| formula | symmetry | system | method | remark | result | measured |
|---|---|---|---|---|---|---|
| GeI<sub>3</sub>Tl | P2<sub>1</sub>/m, monoclinic | - | DFT (PBE) | - | orientationally averaged effective hole mass (harmonic average) 1.042 m0 | - |
| Ge2SSe | - | sheet | DFT (PBEsol) | - | mean NN distance 2.444 Å; thickness between the outermost atoms 2.494 Å; lattice parameter a 3.850 Å; cell parameter along the b axis 4.036 Å; average distance from the Ge site to the atoms in its nearest-neighbour shell 2.644 Å | - |
| tetragonal S<sub>2</sub>Si | I-42d, tetragonal | - | PBE+D3(BJ) | - | D<sub>calc</sub> 2.409 g/cm³; mean NN distance 2.141 Å; lattice parameter a 5.383 Å; c lattice constant 8.773 Å; minimum Si–neighbor distance d<sub>min</sub> 2.141 Å | a = 5.42, c = 8.718 Å (X-ray diffraction); S2Si (Ibam): density = 2 g/cm³ |
| anatase HfO<sub>2</sub> | - | (001) plane strained biaxially by +1% | vdW-DF | - | softest optical mode frequency at q = 0 (negative if unstable) 108.5 1/cm | - |
| Ca2AlTaO6 | I4/m | -1% uniaxial strain along [100] | DFT (LDA) | - | c lattice constant 7.687 Å; D<sub>calc</sub> 5.949 g/cm³; mean NN distance 1.987 Å; shortest Al–neighbor distance in the first coordination shell 1.872 Å; distance from Al to its farthest first-shell neighbor 1.879 Å; average strain perpendicular to the loading direction 0.249 % | - |
| delta-NTi | - | - | DFT (PBE) | - | DOS within ~0.2 eV of E<sub>F</sub> 0.429 states/eV per atom; average electron speed at the Fermi level 6.964 10⁵ m/s | - |
| MoNbS<sub>8</sub>W<sub>2</sub> | P3m1, trigonal | (0001) plane strained biaxially by -1.5% | GFN1-xTB (tight binding) | doubtful: it relaxed to a cell whose proportions differ from the given one's by over 8% | DOS within ~0.4 eV of E<sub>F</sub> 0.263 states/eV per atom; elastic strain energy 4.794 meV atom⁻¹; direction-averaged in-plane stress σ<sub>ip</sub> (positive for tension) -3.187 GPa | - |
| Ni<sub>3</sub>RuSi<sub>8</sub> | Cmmm, orthorhombic | - | MACE-MPA-0 (machine-learned potential) | - | softest optical mode frequency at q = 0 (negative if unstable) 68.36 1/cm | - |
| HfO<sub>6</sub>Pb<sub>2</sub>Zr | P4/mmm, tetragonal | - | DFT (PBE) | - | lattice parameter a 4.169 Å; c lattice constant 8.342 Å; D<sub>calc</sub> 8.932 g/cm³; mean NN distance 2.252 Å; shortest O–neighbor distance in the first coordination shell 2.071 Å; distance from O to its farthest first-shell neighbor 2.100 Å | - |
| GaIn<sub>3</sub>PSb<sub>3</sub> | Pmm2, orthorhombic | uniaxial strain ε = +3.6% along [001] | DFT (PBE) | - | uniaxial stress (tension positive) 1.596 GPa | - |
| Fe<sub>2</sub>K<sub>5</sub>MnO<sub>6</sub> | I-42d, tetragonal | - | PBE+U | - | formation energy per atom -1.60 eV/atom | - |
| HgCuBr2 | P-4m2 | - | PBE+D3(BJ) | - | formation energy per atom -0.05 eV/atom | - |
| B<sub>4</sub>CoFeNi<sub>2</sub> | Pm, monoclinic | - | DFT (PBE) | - | shortest B–neighbor distance in the first coordination shell 1.788 Å; distance from B to its farthest first-shell neighbor 1.815 Å | - |
| Al<sub>2</sub>GaNP<sub>2</sub> | P3m1, trigonal | under an applied pressure of 3 GPa | r2SCAN0 | - | calculated electronic band gap 1.17 eV | - |
| magnesium copper zinc oxide (MgCuZn2O4) | P-42m | - | SevenNet-0 (machine-learned potential) | without LO-TO splitting | highest phonon wavenumber at q = 0 (without LO–TO splitting) 488 1/cm | - |
| CdO<sub>4</sub>Sc<sub>2</sub> | Fd-3m, cubic | - | RPBE | doubtful | orientationally averaged effective hole mass (harmonic average) 0.926 m0 | - |
| NbSeTaTe<sub>3</sub> | P3m1, trigonal | - | DFT (LDA) | - | calculated electronic band gap 0.00 eV | - |
| Mo<sub>2</sub>NbW | P2/m, monoclinic | +2% (001) biaxial strain, out-of-plane dimension fixed | DFT (PBE) | - | DOS within ~0.2 eV of E<sub>F</sub> 0.483 states/eV per atom; average electron speed at the Fermi level 6.865 10⁵ m/s; elastic strain energy 21.77 meV atom⁻¹; direction-averaged in-plane stress σ<sub>ip</sub> (positive for tension) 10.12 GPa | - |
| olivine NaMnPO4 | Pnma | - | PBE+U | - | atomic volume 12.3 Å^3/atom | volume = 11.46 Å³/atom (diffraction) |
| Co<sub>2</sub>FeNi | P4mm, tetragonal | - | PET-OMat-S (machine-learned potential) | without LO-TO splitting | highest phonon wavenumber at q = 0 (without LO–TO splitting) 275 1/cm | - |
| In<sub>2</sub>O<sub>3</sub> | Fdd2, orthorhombic | - | DFT (PBEsol) | - | formation energy per atom -1.55 eV/atom | In2O3 (cubic, Ia-3): formation enthalpy = -925.79 kJ/mol (298.15 K) |
| Cd<sub>3</sub>Se<sub>4</sub>Zn | Cm, monoclinic | (010) plane strained biaxially by -2% | SevenNet-0 (machine-learned potential) | - | atomic volume 27.8 Å^3/atom | - |
| CaLiSn<sub>2</sub> | F-43m, cubic | - | DFT (PBE) | - | DOS within ~0.2 eV of E<sub>F</sub> 0.464 states/eV per atom; average electron speed at the Fermi level 5.597 10⁵ m/s | - |
| AlB3As4 | Imm2 | at 3 GPa | r2SCAN+D3(BJ) | - | lattice parameter a 3.480 Å; cell parameter along the b axis 24.33 Å; c lattice constant 5.774 Å; D<sub>calc</sub> 4.880 g/cm³; mean NN distance 2.067 Å; shortest As–neighbor distance in the first coordination shell 1.894 Å | - |